First-principles data

Pb4SiGe5 [Cm] was studied in DFT (PBEsol) (remark: without LO-TO splitting), where its top zone-centre optical mode equals 346 1/cm.
ZrHf3Al2C2 [P3m1] was studied in DFT (PBEsol) (remark: without LO-TO splitting), where its top zone-centre optical mode equals 607 1/cm.
Within DFT (PBEsol), YFe2Ga2C [P4/mmm] (remark: without LO-TO splitting) is found to have a top zone-centre optical mode of 554 1/cm.
rock-salt SnSe (uniaxial strain ε = -4.5% along [111]) was studied in DFT (r2SCAN) (remark: without LO-TO splitting), where its top zone-centre optical mode equals 35 1/cm.
rubidium yttrium indium fluoride (RbYIn₂F₆) [R3] was studied in DFT (PBEsol) (remark: without LO-TO splitting), where its top zone-centre optical mode equals 443 1/cm.
InGa2P3 [I-4m2] (at 8 GPa) was studied in DFT (r2SCAN) (remark: without LO-TO splitting), where its top zone-centre optical mode equals 400 1/cm.
InSiTe₃ [P3̄1m] was studied in rVV10 (remark: without LO-TO splitting), where its top zone-centre optical mode equals 455 1/cm.
CsCl-type CoSi [Pm3̄m] was studied in DFT (PBEsol) (remark: without LO-TO splitting), where its top zone-centre optical mode equals 279 1/cm. In the lab, CoSi (B20 cubic, P213) shows a highest zone-centre phonon of 423.4 cm⁻¹ (single crystal, 40 K, inelastic neutron scattering).
Within DFT (PBEsol), NaPS₂ [C2/c] (cell parameters taken from NaAsS₂) (remark: without LO-TO splitting) is found to have a top zone-centre optical mode of 459 1/cm.
intermetallic ReAlSn [P4/nmm] was studied in PET-OMAD-S (machine-learned potential) (remark: without LO-TO splitting), where its top zone-centre optical mode equals 394 1/cm.
Ba3La4O9 [R32] was studied in DFT (PBEsol) (remark: without LO-TO splitting), where its top zone-centre optical mode equals 588 1/cm.
ZrTeS₄ [P2/m] (strained +5.4% in shear between [100] and [010]) was studied in PET-OMat-S+D3(BJ) (machine-learned potential) (remark: without LO-TO splitting), where its top zone-centre optical mode equals 312 1/cm.
ordered Zn₀.₅Cd₀.₅Se [P4/mmm] was studied in WC (remark: without LO-TO splitting), where its top zone-centre optical mode equals 188 1/cm.
Within hybrid DFT (HSE06), ordered Mg₀.₂Cd₀.₄Zn₀.₄O [R3m] (under biaxial strain of +1% in the (101̄0) plane) (remark: without LO-TO splitting) is found to have a top zone-centre optical mode of 626 1/cm.
Within DFT-LDA, intermetallic ScIr₂Ga [Fm3̄m] (under biaxial strain of +2% in the (110) plane) (remark: without LO-TO splitting) is found to have a top zone-centre optical mode of 293 1/cm.
Cs3KSe2 [P-4m2] was studied in DFT (PBEsol) (remark: without LO-TO splitting), where its top zone-centre optical mode equals 106 1/cm.